frankdicksonite (barium fluoride), biaxial ε∥ = -3%, (110) plane by DFT (PBE) → average volume per atom 20.0 A^3/atom [expt.: unstrained BaF2 (Fm-3m): volume = 19.86 Å³/atom (diffraction)]